Computed values

rSCAN gives cubic SrTiO3 (space group Pm-3m) (+1.5% uniaxial strain along [111]) a hole conductivity effective mass (directional harmonic mean) of 1.189 m_e. DFT-LDA gives Co₂CuAl₂ (space group I4/mmm) a density of states within about 0.2 eV of the Fermi energy of 0.788 states/eV per atom, a spin polarization near the Fermi level of -54.67 % and a maximum spin magnetic moment on a single atom of 1.246 Bohr magnetons. PET-OMat-S (machine-learned potential) gives TiHfCN (space group P3m1) a Voigt–Reuss–Hill shear modulus of 60.85 GPa, a Young's modulus (Voigt–Reuss–Hill average) of 166.5 GPa, a c11 of 382.3 GPa, a c12 of 130.0 GPa, a c13 of 70.77 GPa and a c33 of 601.5 GPa. MACE-MPA-0 (machine-learned potential) predicts that Ba₃ZrTi₂O₉ (space group Cmmm) has a heat of formation of -3.26 eV per atom. DFT (PBEsol) predicts that Fe2As (space group P4/nmm) (no spin) has a density of states within about 0.2 eV of the Fermi energy of 2.057 states/eV per atom and an energy difference E − E(FM start) of 145.3 meV per Fe atom. DFT (PBE) gives TaVO₅ (space group Pm) a theoretical direct band gap of 1.385 eV. PET-OMat-S+D3(BJ) (machine-learned potential) predicts that GaAlAsSb (space group R3m) (remark: without LO-TO splitting) has a maximum zone-center phonon frequency (no LO-TO splitting) of 362 cm-1. WC gives Co₃PdSi₄ (space group R3) (+1% equibiaxial strain in (101̄0)) a theoretical electronic band gap of 0.00 eV. r2SCAN meta-GGA predicts that ZrSiC₂ (space group P6₃mc) (-1.5% [0001] uniaxial strain) has a lattice constant a of 3.320 angstrom, a lattice parameter c of 11.08 angstrom, a density of 4.500 g/cm^3, a mean nearest-neighbour distance of 1.965 angstrom, a distance from carbon to the closest atom in its first coordination shell of 1.875 angstrom and a maximum distance from C to its first-shell neighbors of 2.113 angstrom. DFT (PBE) gives NbAl₅ (space group P6₃22) (+1.6% [0001] uniaxial strain) a theoretical electronic band gap of 0.00 eV. r2SCAN+rVV10 gives PbHgS₂ (space group I4/mcm) a theoretical electronic band gap of 0.41 eV. r2SCAN meta-GGA predicts that cubic perovskite rubidium manganese fluoride (space group Pm3̄m) (+1% [110] uniaxial strain) has a theoretical electronic band gap of 3.71 eV. MACE-MPA-0 (machine-learned potential) gives Ba₃HfSn₂O₉ (space group P4/mmm) a c44 of 84.08 GPa, an isotropic Poisson ratio (VRH) of 0.244, a v_L (polycrystal) of 5.930 km/s, a speed of sound (shear waves, polycrystal) of 3.449 km/s and an elastic Debye temperature θ_D of 464.9 K. DFT (PBE) gives rocksalt zirconium nitride (space group Fm3̄m) (+0.75% equibiaxial strain in (001)) an average volume per atom of 12.3 A^3/atom. As measured, unstrained ZrN (Fm-3m) has a volume of 11.99 Å³/atom (diffraction). DFT-LDA gives MnFe₃ (space group Cmmm) a frequency of the lowest Γ-point optical mode (negative values denote imaginary frequencies) of 125.0 cm-1. GW (G0W0@PBE) gives Sb₂SSeTe (space group R3m) (+0.75% equibiaxial strain in (0001)) a theoretical direct band gap of 0.590 eV.